Pd5 Zn1 (R32) was studied in r²SCAN, where its volume equals 14.7 Å³ per atom.
Within r²SCAN, C1 Ca1 Ni1 Rh2 (P4/mmm) is found to have a states at the Fermi level per eV per atom of its element (Ca 3d) of 0.035, a states at the Fermi level per eV per atom of its element (Ni 3d) of 0.19, a states at the Fermi level per eV per atom of its element (Rh 4d) of 0.11 and a states at the Fermi level per eV per atom of its element (C 2p) of 0.093.
Within r²SCAN, Ag4 La1 Sr3 (P4/mmm) is found to have a reflectance (450 nm) of 45 %, a reflectance (550 nm) of 45 %, a reflectance (633 nm) of 43 % and a reflectance (650 nm) of 44 %.
Al6 Ca2 Zn3 (P-62m) was studied in r²SCAN, where its absorption of a small sphere in water (400 to 700 nm) equals 8.1 μm²/μm³ and its absorption of a small sphere in water (700 to 1350 nm) equals 4.0 μm²/μm³.
Ca2 Cr1 O6 Sc1 (P2₁/c) was studied in r2SCAN+U, where its site moments (Cr) equals 0.97 μB.
Within r2SCAN+rVV10, Te2 Y1 (P4/nmm) is found to have a states at the Fermi level per eV per atom of its element (Y 4d) of 0.096, a states at the Fermi level per eV per atom of its element (Te 5s) of 0.011 and a states at the Fermi level per eV per atom of its element (Te 5p) of 0.17.
Within r²SCAN, Ir1 Ni1 Sc1 Zr1 (F-43m) is found to have a shear modulus of 48.5 GPa, a Young's modulus of 132 GPa, a Poisson ratio of 0.36, a density of 9.61 g/cm³, a hydrostatic bulk modulus of 158 GPa and a universal anisotropy index of 0.61.
Within r²SCAN, Na3 S8 Tm3 Zr1 (R-3m) is found to have a nearest neighbours (Zr–S) of 2.59 Å, a nearest neighbours (Tm–S) of 2.69 Å and a nearest neighbours (Na–S) of 2.89 Å.
Within r²SCAN, Au1 La2 Si2 (C2/m) is found to have a nearest neighbours (Si–Si) of 2.36 Å, a nearest neighbours (Au–Si) of 2.51 Å, a nearest neighbours (La–Si) of 3.13 Å and a nearest neighbours (La–Au) of 3.21 Å.
Within r2SCAN+U, Mg1 Mn1 O6 Te1 (P312) is found to have a hole mass (in the ab plane) of 3.5 m_e and a hole mass (along c) of 1.6 m_e.
Within r2SCAN+U, Co3(PO4)2·H2O (P21/c) is found to have a nearest neighbours (H–O) of 0.98 Å, a nearest neighbours (P–O) of 1.51 Å and a nearest neighbours (Co–O) of 1.92 Å.
Within r²SCAN, Ca4 Ge1 Zn3 (R-3m) is found to have a bulk modulus of 40 GPa.
Ti6Ga2N (P4/mmm) was studied in r²SCAN, where its bulk modulus equals 142 GPa.
O2 Pt1 Rb2 (I4/mmm) was studied in r²SCAN, where its hole mass (in the ab plane) equals 10 m_e and its hole mass (along c) equals 10 m_e.
Ag8SiS6 (Pna21) was studied in r²SCAN, where its formation energy equals -0.29 eV per atom.
In1 Mg2 Pt2 (Immm) was studied in r²SCAN, where its mean Bader basin volume (Mg) equals 6.1 Å³, its mean Bader basin volume (Pt) equals 29.8 Å³ and its mean Bader basin volume (In) equals 20.3 Å³.
Br1 Cl1 P1 Y2 (P3m1) was studied in r2SCAN+rVV10, where its formation energy equals -2.17 eV per atom.
Within r²SCAN, Mg1 P2 Pd3 (C2/m) is found to have a states at the Fermi level of 0.28 per eV per atom.
LaHgTc2O8 (P-3m1) was studied in r2SCAN+rVV10, where its mean Bader charge (La) equals 2.27 e, its mean Bader charge (Hg) equals 0.12 e, its mean Bader charge (Tc) equals 2.53 e and its mean Bader charge (O) equals -0.93 e.
Measurements on Mn3 O4 (I41/amd) find a volume of 11.21 Å³/atom (diffraction). Within r2SCAN+U, Mn3 O4 (I4₁/a) is found to have a volume of 11.2 Å³ per atom.
Bi3 Pt2 (R-3c) was studied in r2SCAN+rVV10, where its volume equals 25.6 Å³ per atom.
Within r²SCAN, F6 Na1 Rb2 Yb1 (R-3) is found to have a sizes of spin moments (with spin-orbit coupling, Yb) of 0.89 μB.
Within r2SCAN+rVV10, Cl6 In1 Li2 Sc1 (R-3) is found to have a field gradient Vzz (Li) of 0.006 ×10²¹ V/m², a field gradient's asymmetry (Li) of 0.00, a quadrupole coupling size (Li) of 0.0057 MHz, a highest NQR line (Li) of 0.0029 MHz, a field gradient Vzz (Sc) of 0.36 ×10²¹ V/m² and a field gradient's asymmetry (Sc) of 0.00.
α-BeBr₂ was studied in r2SCAN+rVV10, where its field gradient Vzz (Be) equals 0.00 ×10²¹ V/m², its field gradient Vzz (Br) equals -22.7 ×10²¹ V/m², its field gradient's asymmetry (Br) equals 0.13, its quadrupole coupling size (Br) equals 170 MHz and its highest NQR line (Br) equals 85.0 MHz.